Computed values

Calculations on CsCaBiBr6 (space group P-31m) with PET-OMAD-S (machine-learned potential) yield a shear modulus (Hill average) of 2.89 GPa, a Young's modulus (Hill average) of 7.69 GPa, a highest zone-centre vibration of the computed cell of 253.1 cm⁻¹, an energy relative to the P312 order of 54.04 meV/atom and a Poisson's ratio (Hill average) of 0.330.

With MACE-MPA-0 (machine-learned potential), we obtain for La<sub>2</sub>Sc<sub>4</sub>Bi<sub>2</sub>S (space group Cm) a shear modulus (Hill average) of 17.75 GPa, a Young's modulus (Hill average) of 47.50 GPa, a Poisson's ratio (Hill average) of 0.338, a longitudinal speed of sound in a polycrystal of 3.423 km/s, a transverse speed of sound in a polycrystal of 1.695 km/s and an elastic Debye temperature of 188.6 K.

Calculations on PtCu5Co4 (space group P3m1) with MACE-MPA-0 (machine-learned potential) yield a shear modulus (Hill average) of 63.47 GPa, a Young's modulus (Hill average) of 168.5 GPa, an elastic constant C11 of 278.2 GPa, an elastic constant C12 of 145.4 GPa, an elastic constant C13 of 86.92 GPa and an elastic constant C33 of 272.6 GPa.

With SevenNet-0 (machine-learned potential), we obtain for NaTbO<sub>2</sub> (space group Imma) a shear modulus (Hill average) of 61.92 GPa, a Young's modulus (Hill average) of 154.6 GPa, a highest zone-centre vibration of the computed cell of 511.8 cm⁻¹, an energy relative to the R-3m order of 81.61 meV/atom, a Poisson's ratio (Hill average) of 0.249 and a longitudinal speed of sound in a polycrystal of 5.356 km/s.

With PET-OMAD-S (machine-learned potential), we obtain for TiNbW2Al12 (space group Pmmm) a shear modulus (Hill average) of 82.72 GPa, a Young's modulus (Hill average) of 204.0 GPa, a Poisson's ratio (Hill average) of 0.233, a longitudinal speed of sound in a polycrystal of 6.464 km/s, a transverse speed of sound in a polycrystal of 3.813 km/s and an elastic Debye temperature of 508.0 K.

Calculations on Ni<sub>2</sub>Cu<sub>7</sub>Sn<sub>3</sub> (space group Imm2) with MACE-MPA-0 (machine-learned potential) yield a shear modulus (Hill average) of 38.36 GPa, a Young's modulus (Hill average) of 104.0 GPa, a Poisson's ratio (Hill average) of 0.356, a longitudinal speed of sound in a polycrystal of 4.351 km/s, a transverse speed of sound in a polycrystal of 2.058 km/s and an elastic Debye temperature of 285.8 K.

Calculations on Cd<sub>3</sub>Hg<sub>2</sub>Zn<sub>3</sub>S<sub>8</sub> (space group P3m1) with PET-MAD-S 1.6+D3(BJ) (machine-learned potential) yield a shear modulus (Hill average) of 18.33 GPa, a Young's modulus (Hill average) of 50.24 GPa, an elastic constant C11 of 85.77 GPa, an elastic constant C12 of 52.31 GPa, an elastic constant C13 of 48.25 GPa and an elastic constant C33 of 118.8 GPa.

Calculations on NbNi3 (space group R-3m) with SevenNet-0 (machine-learned potential) yield a shear modulus (Hill average) of 49.13 GPa, a Young's modulus (Hill average) of 137.9 GPa, an energy relative to the P21/m structure of -8.58 meV/atom, a Poisson's ratio (Hill average) of 0.403, a longitudinal speed of sound in a polycrystal of 5.791 km/s and a transverse speed of sound in a polycrystal of 2.331 km/s.

In experiments on HgTe (F-43m), the shear modulus is 14.7 GPa, the Young's modulus is 39.4 GPa (290 K, Hill average from single-crystal stiffnesses), the Poisson's ratio is 0.344 (isotropic average of measured elastic constants) and the longitudinal speed of sound is 2.76 km/s (298 K). In experiments on HgTe (cubic, F-43m), the Debye temperature is 143 K. Calculations on HgTe (space group Pnma) with rev-vdW-DF2 yield a shear modulus (Hill average) of 8.11 GPa, a Young's modulus (Hill average) of 21.53 GPa, a Poisson's ratio (Hill average) of 0.327, a longitudinal speed of sound in a polycrystal of 1.965 km/s, a transverse speed of sound in a polycrystal of 0.996 km/s and an elastic Debye temperature of 103.3 K.

Calculations on Sc<sub>3</sub>SnN<sub>2</sub> (space group P6<sub>3</sub>/mmc) with SevenNet-l3i5 (machine-learned potential) yield a shear modulus (Hill average) of 57.43 GPa, a Young's modulus (Hill average) of 150.3 GPa, an elastic constant C11 of 224.0 GPa, an elastic constant C12 of 106.0 GPa, an elastic constant C13 of 79.49 GPa and an elastic constant C33 of 203.9 GPa.

With MACE-MPA-0 (machine-learned potential), we obtain for TmInTe<sub>2</sub> (space group R-3m) a shear modulus (Hill average) of 18.94 GPa, a Young's modulus (Hill average) of 45.98 GPa, an elastic constant C11 of 53.78 GPa, an elastic constant C12 of 9.21 GPa, an elastic constant C13 of 15.32 GPa and an elastic constant C33 of 54.16 GPa.

With MACE-MPA-0 (machine-learned potential), we obtain for Ti<sub>3</sub>TaC<sub>3</sub> (space group Cmcm) a shear modulus (Hill average) of 150.8 GPa, a Young's modulus (Hill average) of 377.7 GPa, a Poisson's ratio (Hill average) of 0.252, a longitudinal speed of sound in a polycrystal of 7.869 km/s, a transverse speed of sound in a polycrystal of 4.530 km/s and an elastic Debye temperature of 660.9 K.

Calculations on WPbO<sub>4</sub> (space group P2<sub>1</sub>3) with PET-OMat-S (machine-learned potential) yield a shear modulus (Hill average) of 17.37 GPa, a Young's modulus (Hill average) of 42.80 GPa, an elastic constant C11 of 51.93 GPa, an elastic constant C12 of 13.97 GPa, an elastic constant C44 of 16.37 GPa and a Poisson's ratio (Hill average) of 0.232.

Calculations on TiNbMo<sub>2</sub>N<sub>4</sub> (space group P-3m1) with MACE-MPA-0 (machine-learned potential) yield a shear modulus (Hill average) of 124.2 GPa, a Young's modulus (Hill average) of 330.6 GPa, an elastic constant C11 of 551.1 GPa, an elastic constant C12 of 243.5 GPa, an elastic constant C13 of 220.3 GPa and an elastic constant C33 of 468.3 GPa.

With SevenNet-0 (machine-learned potential), we obtain for ScTiRu6B (space group P4/nmm) a shear modulus (Hill average) of 17.84 GPa, a Young's modulus (Hill average) of 52.09 GPa, a highest zone-centre vibration of the computed cell of 744.7 cm⁻¹, an energy relative to the F-43m order of -39.82 meV/atom, a Poisson's ratio (Hill average) of 0.460 and a longitudinal speed of sound in a polycrystal of 5.113 km/s.

With PET-OMAD-S (machine-learned potential), we obtain for YAu<sub>4</sub>Hg<sub>2</sub> (space group I4/mmm) a shear modulus (Hill average) of 18.82 GPa, a Young's modulus (Hill average) of 53.52 GPa, an elastic constant C11 of 152.6 GPa, an elastic constant C12 of 97.34 GPa, an elastic constant C13 of 86.37 GPa and an elastic constant C33 of 189.9 GPa.